Calculated properties

We ran hybrid DFT (HSE06) on CdIn2O6Si [R-3, rhombohedral] and found that its energy of formation is -1.74 eV per atom.

We ran MACE-MPA-0 (machine-learned potential) on AuBaSn [P6_3/mmc, hexagonal] and found that its bulk modulus is 33 GPa.

We ran DFT (PBEsol) on AgAuRb2Se2 [C2/m, monoclinic] and found that its mean electron mass is 0.30 electron masses.

When YVO4 (I41/amd) is measured, the volume is 13.28 Å³/atom (diffraction). When YVO4 (yttrium vanadate) [P4/nbm, tetragonal] is calculated with DFT (PBEsol), the volume is 11.5 Å³ per atom.

Experimentally, MnC2N2S2 (C2/m) has a band gap of 4.2 eV (powder, diffuse reflectance). When MnC2N2S2 [P-1] is calculated with MN15, the calculated band gap is 5.37 eV.

Experimentally, KN3 (I4/mcm) has a volume of 16.62 Å³/atom (diffraction). We ran BLYP+D3(BJ) on KN3 (potassium azide) [R-3m, rhombohedral] and found that its volume is 19.9 Å³ per atom.

When Cu2GaSr [C2/m, monoclinic] is calculated with DFT (PBEsol) (remark: without LO-TO splitting), the top optical phonon is 230 cm⁻¹.

When ZrSnPtTe6 [Cm] is calculated with rVV10, the energy of formation is -0.38 eV per atom.